Calculated properties

Q: What does DFT (r2SCAN) give for GaAl2Bi3 (space group P3m1)?
A: The shear modulus (Hill average) is 24.87 GPa, the Young's modulus (Hill average) is 62.80 GPa, the elastic constant C11 is 81.39 GPa, the elastic constant C12 is 27.22 GPa, the elastic constant C13 is 23.11 GPa and the elastic constant C33 is 86.88 GPa.

Q: What does rev-vdW-DF2 give for Hf2CSe (space group P63/mmc, #194) ((0001)-plane biaxial strain: +2.4%, cell clamped out of plane)?
A: The density of states within about 0.2 eV of the Fermi level is 0.190 states/eV per atom.

Task: estimate the PET-OMat-S (machine-learned potential) result for ordered Sn0.0625Ge0.875Si0.0625 (space group P3m1, #156).
Answer: volume 24.4 Å³ per atom

Q: What does HSE06+D3 give for C6H18N8O6S2 (space group P-1, #2) ((001)-plane biaxial strain: -3.6%, cell clamped out of plane)?
A: The computed smallest direct gap is 4.151 eV, the energy relative to the unstrained cell is 5.339 meV/atom and the mean in-plane stress, positive in tension is -2.280 GPa.

Q: What does DFT (r2SCAN) give for CsSbTe2 (space group R3m, #160)?
A: The volume is 39.9 Å³ per atom.

Q: What does hybrid DFT (HSE06) give for Co11Si5 (space group Pm-3m)?
A: The volume is 10.8 Å³ per atom.

Task: estimate the vdW-DF2 result for Hf2SnO (space group Fdd2, #43).
Answer: density of states within about 0.2 eV of the Fermi level 0.292 states/eV per atom

Task: estimate the DFT (PBEsol) result for CuAg3Zn2Si2S8 (space group P1, #1) (+2% [010] uniaxial strain).
Answer: volume 19.6 Å³ per atom

Task: estimate the MACE-MPA-0 (machine-learned potential) result for chalcopyrite AgAlSe2 (space group I-42d, #122) (+1% [001] uniaxial strain).
Answer: volume 25.5 Å³ per atom
Experimentally, unstrained AgAlSe2 (I-42d) has a volume of 23.83 Å³/atom (diffraction).

Q: What does PET-OMAD-S (machine-learned potential) give for CoPTe (space group P213, #198)?
A: The lowest optical phonon at the zone centre (negative if imaginary) is 115.8 cm⁻¹.

Q: What does DFT (PBEsol) give for Li5AgO4 (space group C2/m, #12)?
A: The formation energy is -1.55 eV per atom.

Task: estimate the r²SCAN+rVV10 result for NaBa4Ta3O12 (space group Im-3m, #229) (remark: doubtful).
Answer: hole mass (harmonic mean over directions) 3.463 m_e